Simulation summary

Within DFT-r2SCAN, ε-Ti2N in P42/mnm (no spin) is found to have a calculated VBM–CBM gap of 0.00 eV. Within DD-r²SCANH with spin-orbit coupling, Sc2GeO5 in C2/c is found to have a calculated VBM–CBM gap of 7.32 eV. Ti3MoNi in Cmcm was studied in DFT-r2SCAN, where its calculated VBM–CBM gap equals 0.00 eV. Ba1 Pb1 Rh1 in C2/m was studied in r²SCAN+rVV10, where its calculated VBM–CBM gap equals 0.00 eV. Ge4 In1 Li2 Y4 in C2/m was studied in DFT-r2SCAN, where its calculated VBM–CBM gap equals 0.00 eV. Ba3 Br2 O5 Sc2 in I4/mmm was studied in an optimally tuned hybrid with spin-orbit coupling, where its calculated VBM–CBM gap equals 5.91 eV. Ca3Al3NbSi2O14 in P321 was studied in G0W0 with spin-orbit coupling, where its calculated VBM–CBM gap equals 6.77 eV. C4 Mo1 Ta4 in P3m1 was studied in DFT-r2SCAN, where its calculated VBM–CBM gap equals 0.00 eV. Within DD-r²SCANH with spin-orbit coupling, Au2 O10 Se3 in Cmc21 is found to have a calculated VBM–CBM gap of 3.57 eV. Ac1 B1 N2 in P-1 was studied in DD-r²SCANH with spin-orbit coupling, where its calculated VBM–CBM gap equals 3.54 eV. Experimentally, Al0.75Ga0.25N (alloy, wurtzite, P63mc) has a band gap of 5.25 eV (film, 300 K, deep-UV photoluminescence). GaAl3N4 in Pmn21 was studied in DFT-r2SCAN, where its calculated VBM–CBM gap equals 4.20 eV. Within DFT-HSE06, Tl2CeAg2S4 in C2/m is found to have a calculated VBM–CBM gap of 1.63 eV. pyrite-type CdSe2 in Pa-3 was studied in HSEsol, where its calculated VBM–CBM gap equals 1.42 eV. Within r²SCAN+U, Fe1 Mg1 O12 P3 Ti1 in R3c is found to have a calculated VBM–CBM gap of 2.97 eV. Al1 C1 N1 Si1 in P3m1 was studied in an optimally tuned hybrid, where its calculated VBM–CBM gap equals 4.90 eV. ordered AlSb0.5As0.5 in P-4m2 was studied in HSEsol, where its calculated VBM–CBM gap equals 1.28 eV. Within r²SCAN+rVV10, Ag1 F3 Mg1 in R-3c is found to have a calculated VBM–CBM gap of 2.72 eV. Be1 P2 in C2/c was studied in r²SCAN+rVV10, where its calculated VBM–CBM gap equals 1.03 eV. Cu2 Ge1 Se4 Sr1 in Ama2 was studied in r²SCANh, where its calculated VBM–CBM gap equals 1.62 eV. Ba2 Cu3 Ge5 in Ibam was studied in DFT-r2SCAN, where its calculated VBM–CBM gap equals 0.00 eV. Within DFT-HSE06, Ce1 Li2 N2 in P-3m1 is found to have a calculated VBM–CBM gap of 2.71 eV. Within DFT-HSE06, ordered TlSe0.5S0.5 in Fmmm is found to have a calculated VBM–CBM gap of 0.92 eV. Within PBE0, scheelite ZrGeO4 is found to have a calculated VBM–CBM gap of 6.59 eV. Ca6TiO8 in Fm-3m was studied in r²SCANh, where its calculated VBM–CBM gap equals 4.92 eV.